Simulation summary

Crystal, Space group, System, Method, Remark, Result, expt.
AlOsBa2S6, Fm-3m, -, r2SCAN, -, theoretical density 5.269 g/cm3; average nearest-neighbor distance 2.573 Å; unit-cell parameter a 9.519 Å; ⟨d⟩ from the S site to its 2 NNs 2.380 Å, -
SnPbCs2Br6, Fm-3m, -0.8% uniaxial strain along [001], LDA, -, V/N 37.4 Å³/atom, -
diantimony trisulfide, R-3m, -, SevenNet-l3i5+D3(BJ) (machine-learned potential), -, V/N 23.0 Å³/atom, Sb2S3 (Pnma): volume = 24.37 Å³/atom (diffraction)
Zn2HgS2Se, P3m1, -, SevenNet-0 (machine-learned potential), -, V/N 23.4 Å³/atom, -
Ga2In2SSe3, P3m1, +1% biaxial strain in the (0001) plane, PBE+D3(BJ), -, direction-averaged hole mass m_h (harmonic mean) 0.306 m0; strain-induced change in total energy 1.342 meV/atom; mean biaxial stress (tension positive) 0.876 GPa, -
MoReS4, C2/m, +2% uniaxial strain along [001], r2SCAN+D3(BJ), -, V/N 17.9 Å³/atom, -
Zn2Nb, Fd-3m, -, optB88-vdW, doubtful, density of states at the Fermi energy 0.368 states/eV per atom, -
AlNaCs2Cl6, Fm-3m, -3% biaxial strain in the (001) plane, PBEsol, -, strain-induced change in total energy 8.382 meV/atom; mean biaxial stress (tension positive) -1.812 GPa, -
NaHgP, P4/nmm, -, r2SCAN, -, V/N 22.4 Å³/atom, -
NbHf5N6, C2/m, -, PET-OMat-S (machine-learned potential), without LO-TO splitting, maximum zone-center phonon frequency (no LO-TO splitting) 545 1/cm, -
NaKHI, P4mm, -, PBE, -, V/N 32.8 Å³/atom, -
ZnAg2Ni, P4/mmm, -, revPBE, -, frequency of the lowest Γ-point optical mode (negative values denote imaginary frequencies) 103.7 1/cm, -
antiperovskite GaCr3N, Pm-3m, +1% biaxial strain in the (001) plane, PBEsol, -, computed E_g 0.00 eV, -
GeSnO4, P-4m2, -, PBEsol, without LO-TO splitting, maximum zone-center phonon frequency (no LO-TO splitting) 767 1/cm, -
WTaC2, R-3m, -1.5% biaxial strain in the (10-10) plane, PBEsol, -, "near-Fermi-level density of states (DOS, window half-width ≈ 0.2 eV) 0.360 states/eV per atom; mean magnitude of the group velocity on the Fermi surface 7.664 10⁵ m/s; strain-induced change in total energy 10.43 meV/atom; mean biaxial stress (tension positive) -10.81 GPa", -
NbLuP2I2, Pm, +4.5% biaxial strain in the (100) plane, GW (G₀W₀@PBE), doubtful, computed E_g 1.67 eV, -
NbTaHfN3, Imm2, at 4 GPa, PBEsol, -, V/N 10.7 Å³/atom, -
Ti4AlN3, P63/mmc, -, PET-MAD-S 1.6 (machine-learned potential), -, V/N 11.3 Å³/atom, volume = 11.33 Å³/atom (diffraction)
Na6O2BrI, P4/mmm, -0.5% biaxial strain in the (100) plane, PBE, -, average electron effective mass 0.29 m0, -
double perovskite WCaSr2O6, P2_1/c, -, PBEsol, -, computed E_g 3.12 eV, "band gap = 3.6 eV (powder, diffuse reflectance)"
Al2GaScAs4, P4/mmm, -, r2SCAN, -, theoretical density 5.088 g/cm3; average nearest-neighbor distance 2.637 Å; unit-cell parameter a 3.775 Å; unit cell dimension c 10.72 Å; ⟨d⟩ from the As site to its 6 NNs 2.673 Å, -
ordered Hf0.5Ti1.5N, Amm2, -, RPBE, -, "near-Fermi-level density of states (DOS, window half-width ≈ 0.2 eV) 0.503 states/eV per atom", -
CoFe7, C2/m, -1.5% uniaxial strain along [001], PBE, -, d_max from Co to its first coordination shell 2.463 Å; average transverse strain 0.368 %, -
SnZnLi2S4, I-42m, -, MACE-MPA-0 (machine-learned potential), -, bulk modulus 40 GPa, -
La3Tl, Pm-3m, -2.4% biaxial strain in the (001) plane, r2SCAN, -, V/N 31.8 Å³/atom, unstrained La3Tl (Pm-3m): volume = 32.39 Å³/atom (diffraction)
MoCr2Si6, C222, -, PBE, -, V/N 12.5 Å³/atom, -
MoW2S9, Cmmm, -, PET-MAD-S 1.6 (machine-learned potential), -, V/N 27.3 Å³/atom, -
AgW3, P2/m, -, EAM (force field), -, V/N 16.7 Å³/atom, -
CdZnSe2, P-4m2, on the lattice of CdZnS2, PBE, -, computed smallest direct gap 1.101 eV, "unstrained CdZnSe2 (alloy, F-43m): band gap = 2.1 eV (experimental value quoted from Adachi's 2009 compilation)"
LaScB2S6, R-3, on the lattice of LuScB2S6, PBEsol, -, average electron effective mass 0.77 m0, -
SnMgO2, Imma, at 4 GPa, PBE+D3(BJ), -, V/N 14.9 Å³/atom, -
Cr4CaS8, R-3m, spins ferromagnetic, LDA, -, maximum site-projected spin moment 2.795 μB, -